PET-OMat-S+D3(BJ) (machine-learned potential) predicts that VNbMgO2F8 (Cm) has a volume of 15.3 Å³/atom.

PBEsol0 gives AlBN2 (P3m1) (pressure: 2 GPa) a computed band gap of 6.19 eV.

r²SCAN gives GaIrLaN (P4/nmm) a density of states within about 0.2 eV of the Fermi level of 0.335 states/eV per atom.

HSE06 gives ZnHgBe2Se4 (Cm) (applied [100]–[010] shear of +1.8%) a computed smallest direct gap of 2.056 eV.

LDA gives AlInTe2 (Cm) a volume of 28.5 Å³/atom.

PET-MAD-S 1.6+D3(BJ) (machine-learned potential) predicts that Cs2H2FCl3 (Fmm2) has an energy of formation of -1.75 eV/atom.

PBEsol predicts that SiO2 (P6_322) (applied [11-20]–[1-100] shear of +1.12%) has an energy relative to the unstrained cell of 0.254 meV/atom and a shear stress of 0.485 GPa.

PBE0 predicts that ZnCdSSe (R3m) (ε_[0001] = -1.5%, uniaxial) has a computed smallest direct gap of 2.385 eV. Experimentally, Cd0.5Zn0.5S0.5Se0.5 (wurtzite, P63mc) has a band gap of 2.45 eV (film, 300 K, optical transmission).

vdW-DF2 predicts that SnBa2GeO6 (P2_1) has an energy of formation of -2.41 eV/atom.

r2SCAN+rVV10 gives CsCl-type RuV (+3% (110) biaxial strain) a volume of 13.7 Å³/atom. Measurements on unstrained RuV (Pm-3m) find a volume of 13.37 Å³/atom (diffraction).

r2SCAN+rVV10 gives Au5W (Cmmm) a density of states within about 0.2 eV of the Fermi level of 0.695 states/eV per atom.

r2SCAN0 predicts that GaInCu2Se4 (I-4) has a computed band gap of 3.04 eV.

PBEsol gives GaInAuCa (C2/m) (pressure: 4.5 GPa) a lowest optical phonon at the zone centre (negative if imaginary) of 69.20 cm⁻¹.

HSE06+BSE gives Ti2PbSnO6 (I4mm) a binding energy of the lowest direct exciton of 0.406 eV, an energy of the lowest bright exciton of 2.858 eV and a refractive index at 589 nm with excitons of 2.633.

MACE-MPA-0 (machine-learned potential) gives D019 SnTi3 (remark: without LO-TO splitting) a top optical phonon of 212 cm-1.

SevenNet-0 (machine-learned potential) gives NaK3Rb2O2Te (Pmm2) a shear modulus (Hill average) of 8.57 GPa, a Young's modulus (Hill average) of 22.24 GPa, a Poisson's ratio (Hill average) of 0.297, a longitudinal speed of sound in a polycrystal of 3.403 km/s, a transverse speed of sound in a polycrystal of 1.827 km/s and an elastic Debye temperature of 187.8 K.